DFT results

crystal  space group  system  expt.  method  volume per atom [Å3/atom]
trigonal Zn3Bi2  P-3m1  -  -  DFT (LDA)  22
Co2WSi3  P-4m2  +1.6% biaxial strain in the (001) plane  -  DFT (r2SCAN)  14
rhombohedral Nb2V3Mo  R-3m  -1% (0001) biaxial strain  -  DFT-PBEsol  15
Au3Mg  I4/mmm  +2% uniaxial strain along [001]  unstrained Au3Mg (Cmcm): volume = 16.92 Å³/atom (diffraction)  hybrid DFT (HSE06)  17
tetragonal ZrIr2SiGe  I4mm  under uniaxial strain of -1.5% in the [001] direction  -  SOGGA11  16
rhombohedral Y4N3  R-3m  under an applied pressure of 8 GPa  -  DFT-PBEsol  16
Al3SiCP2N  Pm  Pm order with 46% unlike pairs  -  MACE-MPA-0 (machine-learned potential)  15
tetragonal Mg5NiIn  P4/mmm  -  -  N12  20
Rb2WClI2Br3  Fmm2  -0.5% uniaxial strain along [100]  -  DFT (r2SCAN)  35
CaSiP2O8  C2/c  -3.6% uniaxial strain along [001]  -  DFT (r2SCAN)  11
orthorhombic K2Au2ZrTe4  C222  -  -  DFT-PBEsol  31
BaAuCu2  R-3m  -  -  PET-OMat-S (machine-learned potential)  24
cubic HfFeRhTl  F-43m  -  -  DFT-PBEsol  16
Ta3MoN2  P-3m1  P-3m1 order with 12% unlike pairs  -  PET-OMAD-S (machine-learned potential)  13
tetragonal AgGa2PSe2  I-4m2  -0.5% (001) biaxial strain  -  DFT-PBEsol  23
orthorhombic tantalum(V) nitride (Ta3N5)  Cmcm  -0.5% (100) biaxial strain  unstrained Ta3N5 (Cmcm): volume = 12.73 Å³/atom (diffraction)  DFT (r2SCAN)  13